First-principles data

formula; symmetry; case; functional; remark; result; experimental value
CdO8Sc4Zn; F-43m; shear strain of +4.5% between the [110] and [001] directions; PBEsol; -; electron band mass 0.38 m0; -
copper antimony disulphide; Pnma; -; PBEsol; -; "unit cell dimension a 6.010 angstrom; cell parameter along the b axis 3.765 angstrom; lattice parameter c 14.14 angstrom; density ρ 5.179 g/cm³; mean nearest-neighbour distance 2.321 angstrom; shortest Cu nearest-neighbour distance 2.257 angstrom"; a = 6.016, b = 3.797, c = 14.499 Å (diffraction, on the paper's own axes), density = 4.98 g/cm³ (orthorhombic)
CFeRuTe; -; sheet; PBE; -; calculated energy gap 0.00 eV; -
SSeSn2; Amm2; -0.5% biaxial strain parallel to (001); rev-vdW-DF2; doubtful: the gap is so narrow that the bands may be inverted; electron band mass 0.19 m0; -
Cs2F6FeNa; Fm-3m; -; LDA+U; doubtful; direction-averaged hole mass mh (harmonic mean) 8.236 m0; -
rutile hafnium dioxide; -; +3.6% uniaxial deformation along [100], cell otherwise fixed; PBEsol; -; "mean nearest-neighbour distance 2.091 angstrom; shortest Hf nearest-neighbour distance 2.091 angstrom; longest Hf–neighbour distance in the first coordination sphere 2.116 angstrom"; -
TiNiGe3; Cmmm; -; PBE; -; V/N 16.5 A^3/atom; -
Ti8Al2C3N3; P3m1; -; PBEsol; doubtful: it includes the strain energy of another functional's geometry; ΔEf -1.35 eV per atom; -
AgAl6AuLa2; P4mm; uniaxial [010] strain of +2%; PBEsol; -; V/N 20.8 A^3/atom; -
PdRu3; Pm-3m; -; r²SCAN; without LO-TO splitting; highest phonon wavenumber at q = 0 (without LO–TO splitting) 211 cm⁻¹; -
BrGd5O10Sb2; C2/m; -; PBE+U; -; max. atomic spin moment ms 6.840 μ_B; -
1T-PtSe2; P-3m1; -; r2SCAN+rVV10; doubtful: it relaxed to a cell whose proportions differ from the given one's by over 8%; density of states N(E) averaged over approximately EF ± 0.2 eV 0.106 states/eV per atom; -
Cl6CsRbS; P42/mmc; -; PBEsol; -; electron band mass 0.59 m0; -
lead zirconate titanate 50/50; Pmm2; -; LDA; -; ΔEf -2.65 eV per atom; -
AlAuSSe; R3m; -; PBEsol; doubtful: it includes the strain energy of another functional's geometry; ΔEf -0.40 eV per atom; -
MgTe4Y2; P-6m2; -1% biaxial strain parallel to (0001); PBE; -; "direction-averaged hole mass mh (harmonic mean) 0.704 m0; energy relative to the unstrained structure 1.518 meV/atom; mean in-plane stress (negative in compression) -0.594 GPa"; -
GePb; F-43m; -; rev-vdW-DF2; -; V/N 33.9 A^3/atom; -
B2 CoFe; -; -1% biaxial strain parallel to (001); MEAM (force field); without LO-TO splitting; highest phonon wavenumber at q = 0 (without LO–TO splitting) 292 cm⁻¹; -
ZrBr4; P2/c; -; GLLB-SC; doubtful; electron band mass 2.68 m0; -
CKPTi2; P4mm; -; LDA; -; density of states N(E) averaged over approximately EF ± 0.2 eV 0.317 states/eV per atom; -
N5Ti3V2; R-3m; at 15 GPa; GFN1-xTB (tight binding); -; V/N 7.9 A^3/atom; -
Au2Cu2InSn; I4mm; +1.12% shear strain between [110] and [001]; PBE+D3(BJ); -; density of states N(E) averaged over approximately EF ± 0.2 eV 0.306 states/eV per atom; -
TiVSi2; R-3m; -; PBEsol; -; "density of states N(E) averaged over approximately EF ± 0.2 eV 0.704 states/eV per atom; mean magnitude of the group velocity on the Fermi surface 2.729 10⁵ m/s"; -
w-boron nitride; P63mc; -0.75% biaxial strain parallel to (0001); PBE; without LO-TO splitting; highest phonon wavenumber at q = 0 (without LO–TO splitting) 1120 cm⁻¹; unstrained BN (hexagonal, AA' stacking, P63/mmc): highest zone-centre phonon = 1366 cm⁻¹ (Raman spectroscopy)
hafnium monocarbide; P63/mmc; -; PBEsol; -; "density of states N(E) averaged over approximately EF ± 0.2 eV 0.086 states/eV per atom; G_Hill 75.08 GPa; Hill-averaged Young's modulus 200.1 GPa; energy relative to the rock-salt phase 323.8 meV/atom"; "HfC (Fm-3m): shear modulus = 193 GPa (polycrystal, 298 K, C/Hf 0.967, adjusted to zero porosity); HfC (rock salt, Fm-3m): Young's modulus = 424 GPa"
Ga4PAsSb2; P3m1; -; PBE; -; ΔEf -0.21 eV per atom; -
GeO4Sn; Cmmm; -; PBEsol; -; V/N 10.8 A^3/atom; -
ZnO; P42/mnm; -; r²SCAN; -; calculated energy gap 1.19 eV; ZnO (hexagonal, P63mc): band gap = 3.3 eV
PbSi4; I-4m2; -; PBE; -; ΔEf 0.26 eV per atom; -
As2Hf2S; P-3m1; -; PET-OMat-S+D3(BJ) (machine-learned potential); without LO-TO splitting; highest phonon wavenumber at q = 0 (without LO–TO splitting) 285 cm⁻¹; -
Cd2O6SiSn; R3; -1.2% biaxial strain parallel to (10-10); AM05; -; electron band mass 0.21 m0; -
AsSeTh; P4/nmm; -; PBEsol; without LO-TO splitting; highest phonon wavenumber at q = 0 (without LO–TO splitting) 197 cm⁻¹; -